Simulation summary

PET-MAD-S 1.6 (machine-learned potential) predicts that Mg₆AlSn [Amm2] has a V/N of 21.7 A^3/atom.

DFT-PBEsol gives Pb4S2SeTe [Cm] a V/N of 34.3 A^3/atom.

r2SCAN+rVV10 predicts that 3R-MoTe₂ has a V/N of 25.9 A^3/atom. Experiment gives MoTe2 (P63/mmc) a volume of 24.96 Å³/atom (diffraction).

optPBE-vdW gives BaLaS₂F [P4/nmm] a V/N of 26.4 A^3/atom.

HSEsol gives CaTiF₆ [Fm3̄m] a V/N of 17.1 A^3/atom. In the lab, CaTiF6 (R-3m) shows a volume of 16.99 Å³/atom (diffraction).

vdW-DF-cx predicts that LiVCoAl [F-43m] (-1.2% biaxial strain in the (001) plane) has a V/N of 11.6 A^3/atom.

DFT-PBEsol gives Sc₂FeRuIn₂ [Amm2] a V/N of 17.2 A^3/atom.

SevenNet-l3i5 (machine-learned potential) predicts that YRhC₂ [C2] has a V/N of 13.5 A^3/atom.

DFT-r2SCAN predicts that CaTaP₂ [R3̄m] has a V/N of 19.2 A^3/atom.

DFT (LDA) predicts that 1T-VSe₂ [P3̄m1] (remark: doubtful) has a V/N of 18.5 A^3/atom.

DFT-HSE06 gives Cd₃ZnSe₃Te [Cm] (-1.5% uniaxial strain parallel to [100]) a V/N of 28.8 A^3/atom.

DFT-HSE06 predicts that Zn₃CdHg₂Se₄Te₂ [Cm] has a V/N of 28.0 A^3/atom.

SG4 predicts that K₂ScF₅ [P4/mmm] has a V/N of 19.3 A^3/atom.

DFT (LDA) gives PbSn₄SeTe₄ [I4mm] (biaxially strained by +1% in the (100) plane) a V/N of 30.4 A^3/atom.

optPBE-vdW gives Mg3Al2Se6 [R3] a V/N of 27.0 A^3/atom.

CHGNet 0.3.0 (machine-learned potential) predicts that Ti₄Co₇Ni [P2/m] (at 20 GPa) has a V/N of 11.2 A^3/atom.

SCAN gives Cs2SiCl5Br [I4mm] a V/N of 30.4 A^3/atom.

Stillinger-Weber (force field) gives Cd₅ZnSSe₅ [R3] (biaxially strained by +0.5% in the (0001) plane) a V/N of 26.5 A^3/atom.

DFT-PBEsol gives In4PAs3 [Amm2] a V/N of 27.5 A^3/atom.

optB88-vdW gives Al4NP3 [R3m] a V/N of 18.1 A^3/atom.

DFT-r2SCAN gives Ba4Au2AsP [P2/m] a V/N of 37.4 A^3/atom.

PBEsol+D3(BJ) gives Ba2HfSe4 [I4/mmm] (+1% biaxial strain in the (001) plane) a V/N of 29.5 A^3/atom.

r2SCAN+D3(BJ) gives Y4O4I3Br [Cm] a V/N of 23.0 A^3/atom.

LAK predicts that Rb2CaCl2I2 [I4/mmm] (at 1.5 GPa) has a V/N of 35.8 A^3/atom.